Simulation summary

[HSE06+D3] monoclinic Se₂O (space group C2): cell volume per atom = 22.1 A^3/atom
[GFN1-xTB (tight binding)] zinc-blende BP, uniaxially strained by +2% along [110]: cell volume per atom = 12.1 A^3/atom [measured: unstrained BP (F-43m): volume = 11.77 Å³/atom (diffraction)]